At the optB88-vdW level, a sheet of CoBr2 (+0.8% uniaxial strain along a shortest lattice vector) shows an E_vac − E_F of 5.94 eV.

At the DFT (LDA) level, Pb2Si4C3Ge3 (P3m1, No. 156) shows an enthalpy of formation of 0.54 eV/atom.

According to DFT (PBEsol), beta-pyrochlore RbOs2O6 (+1% biaxial strain in the (001) plane) has a calculated band gap of 0.00 eV. Measurements on unstrained RbOs2O6 (Fd-3m) find a band gap of 0 eV (a metal, no gap).

At the GFN1-xTB (tight binding) level, W3VS6Se2 (Imm2, No. 44) shows a V/N of 16.9 Å3/atom.

According to DFT (LDA), tungsten tantalum silicide (WTaSi4) (Pmma, No. 51) has a calculated band gap of 0.00 eV.

According to PET-MAD-S 1.6 (machine-learned potential), In3AlP2As2 (R3m, No. 160) (-0.75% uniaxial strain along [1-100]) has a V/N of 25.6 Å3/atom.

At the Stillinger-Weber (force field) level, Zn2SSe (P3m1, No. 156) (+1.5% biaxial strain in the (0001) plane) shows a V/N of 21.8 Å3/atom.

According to PET-OMAD-S+D3(BJ) (machine-learned potential), silver gallium aluminum oxide (Ag2GaAlO4) (C2/m, No. 12) (at 10 GPa) has a V/N of 10.0 Å3/atom.

According to DFT (LDA), WMoC2 (Pmm2) has a DOS near E_F (about ±0.2 eV) of 0.189 states/eV per atom and an average Fermi velocity of 5.133 10⁵ m/s.

According to revPBE, magnesium tin phosphide (MgSnP2) (P3m1, No. 156) (remark: doubtful) has a C44 of 17.57 GPa, a Poisson's ratio (Voigt–Reuss–Hill average) of 0.306, a longitudinal wave speed c_L in a polycrystal of 4.880 km/s, a transverse wave speed c_T in a polycrystalline solid of 2.578 km/s and a Debye temperature from elastic constants of 287.2 K.

According to DFT (PBE), magnesium aluminum nitride (Mg3Al2N4) (C2/c, No. 15) (+1% biaxial strain in the (100) plane) has a m_e* of 0.26 m_e.

According to PET-MAD-S 1.6 (machine-learned potential), MoGa2 intermetallic (P63/mmc, No. 194) has a C44 of 81.90 GPa, a Poisson's ratio (Voigt–Reuss–Hill average) of 0.335, a longitudinal wave speed c_L in a polycrystal of 5.097 km/s, a transverse wave speed c_T in a polycrystalline solid of 2.540 km/s and a Debye temperature from elastic constants of 333.5 K.